We ran PBEsol, from the optical spectrum on Zr6MoTe2 in P-62m (wavelength: 633, thickness: 10) and found that its plasma frequency of the Drude term is 3.11 eV.
We ran PBEsol, from the optical spectrum on Y2Mo3Sn4 in Immm (wavelength: 250, thickness: 10) and found that its plasma frequency of the Drude term is 2.91 eV.
When CaZnIn2 in I4/mcm is calculated with r2SCAN+rVV10, from the optical spectrum, the plasma frequency of the Drude term is 5.92 eV.
When ScGeSi in Cmcm is calculated with r2SCAN, from the optical spectrum, the plasma frequency of the Drude term is 5.64 eV.
We ran r2SCAN, from the optical spectrum on ThPt2 in I4/mmm and found that its plasma frequency of the Drude term is 5.20 eV.
We ran r2SCAN, from the optical spectrum on KOs2O6 in P-1 and found that its plasma frequency of the Drude term is 1.88 eV.
When NbSb2S2 in P-6m2 is calculated with r2SCAN, from the optical spectrum, the plasma frequency of the Drude term is 6.30 eV.
We ran r2SCAN, from the optical spectrum on Ni2AlSi3 in C222_1 and found that its plasma frequency of the Drude term is 4.73 eV.
We ran r2SCAN, from the optical spectrum on Li18Cu5Cl15 in Amm2 and found that its plasma frequency of the Drude term is 2.11 eV.
When PdAgZn2 in Fm-3m is calculated with r2SCAN, from the optical spectrum, the plasma frequency of the Drude term is 9.03 eV.
When CaYPtZn in F-43m (wavelength: 633, thickness: 10) is calculated with PBEsol, from the optical spectrum, the plasma frequency of the Drude term is 5.56 eV.
When CaNi2As2 (I4/mmm) is measured, the plasma energy is 4.34 eV (single crystal, in the basal plane, 300 K, ab-plane reflectance). We ran r2SCAN, from the optical spectrum on CaNi2As2 in I4/mmm and found that its plasma frequency of the Drude term is 4.84 eV.
When Li6NiZn2Ge3 in Imm2 is calculated with r2SCAN, from the optical spectrum, the plasma frequency of the Drude term is 4.94 eV.
We ran r2SCAN+rVV10, from the optical spectrum on Ba3Pt2Sb2 in R-3m and found that its plasma frequency of the Drude term is 2.78 eV.
When RaOs2B2 in I4/mmm is calculated with r2SCAN+rVV10, from the optical spectrum, the plasma frequency of the Drude term is 3.08 eV.
We ran r2SCAN, from the optical spectrum on CaMgCd in Amm2 and found that its plasma frequency of the Drude term is 3.90 eV.
When LiAuGe in F-43m is calculated with r2SCAN, from the optical spectrum, the plasma frequency of the Drude term is 7.40 eV.
We ran r2SCAN, from the optical spectrum on ThRu3C in Pm-3m and found that its plasma frequency of the Drude term is 4.79 eV.
When BaBi3 in Pm-3m is calculated with r2SCAN+rVV10, from the optical spectrum, the plasma frequency of the Drude term is 6.28 eV.
When CuIn2 in Fm-3m (wavelength: 633, thickness: 10) is calculated with r2SCAN, from the optical spectrum, the plasma frequency of the Drude term is 8.51 eV.
We ran r2SCAN, from the optical spectrum on Li4H3 in R-3m and found that its plasma frequency of the Drude term is 3.08 eV.
We ran r2SCAN, from the optical spectrum on KNb3S6 in P-3m1 (wavelength: 555, thickness: 200) and found that its plasma frequency of the Drude term is 2.18 eV.
We ran r2SCAN+rVV10, from the optical spectrum on CaMgBiAs in I4/mmm and found that its plasma frequency of the Drude term is 4.07 eV.
When KInCl in P4/nmm is calculated with r2SCAN+rVV10, from the optical spectrum, the plasma frequency of the Drude term is 4.78 eV.
When CuZrS2 in P3m1 is calculated with r2SCAN, from the optical spectrum, the plasma frequency of the Drude term is 3.70 eV.
When LuCoNi3P2 in Pmn21 (wavelength: 633, thickness: 10) is calculated with r2SCAN, from the optical spectrum, the plasma frequency of the Drude term is 1.75 eV.
We ran r2SCAN, from the optical spectrum on MgNiGe in Pnma and found that its plasma frequency of the Drude term is 4.61 eV.
When YGa3 in Pm-3m is calculated with r2SCAN, from the optical spectrum, the plasma frequency of the Drude term is 7.17 eV.
When CaNbO3 in Pnma (wavelength: 633, thickness: 10) is calculated with r2SCAN, from the optical spectrum, the plasma frequency of the Drude term is 3.66 eV.
We ran r2SCAN, from the optical spectrum on ordered Mg1.5Cd1.5Ag6Al in R-3m and found that its plasma frequency of the Drude term is 7.46 eV.
We ran r2SCAN, from the optical spectrum on TiTeSe in P3m1 and found that its plasma frequency of the Drude term is 1.97 eV.
When Pd3Ag5Cd8 in Pmm2 is calculated with r2SCAN, from the optical spectrum, the plasma frequency of the Drude term is 7.74 eV.